RbBrF2 [P63/mmc], +1.5% shear strain between [0001] and [1-100] by vdW-DF3-opt2 → strain energy -0.039 meV/atom, shear stress component -0.033 GPa
molybdenum tribromide (MoBr3) [R-3c, No. 167] by PBE0 (remark: not the ground state) → maximum spin magnetic moment on a single atom 2.472 μB
Si5C [P3m1, No. 156] by GFN1-xTB (tight binding) (remark: without LO-TO splitting) → highest optical phonon frequency at Γ 635 cm⁻¹
ordered In0.75Al0.25N [Amm2, No. 38] by PBEsol → mean atomic volume 14.1 Å^3/atom
CdSnS3 [R-3, No. 148] by rVV10 → lowest zone-center optical phonon frequency (negative if imaginary) 34.98 cm⁻¹
Zr4TaAl [Amm2, No. 38] by r2SCAN → mean nearest-neighbour (NN) distance of zirconium for a coordination number of 8 3.069 angstrom
SrTiF6 [R-3m] by PET-MAD-S 1.6+D3(BJ) (machine-learned potential) → mean atomic volume 12.7 Å^3/atom
ordered BaMgSe0.5S1.5 [Pmm2, No. 25] by r2SCAN+D3(BJ)-ATM → mean atomic volume 25.9 Å^3/atom
YNbO4 [P2/c], at 5 GPa by CAM-B3LYP → calculated minimum vertical band gap 8.603 eV; vs measured: YNbO4 (monoclinic fergusonite, C2/c) at ambient pressure: band gap = 4.56 eV (powder, 300 K, diffuse reflectance)
La2TiTe [R-3m, No. 166] by PBEsol (remark: not the ground state) → mean atomic volume 30.8 Å^3/atom
TiAl2 [P2/m] by LDA → average DOS within approximately ±0.2 eV of the Fermi level 0.579 states/eV per atom
K2TlVSe4 [I-42m, No. 121], external pressure of 1.5 GPa by PBEsol → calculated minimum vertical band gap 1.147 eV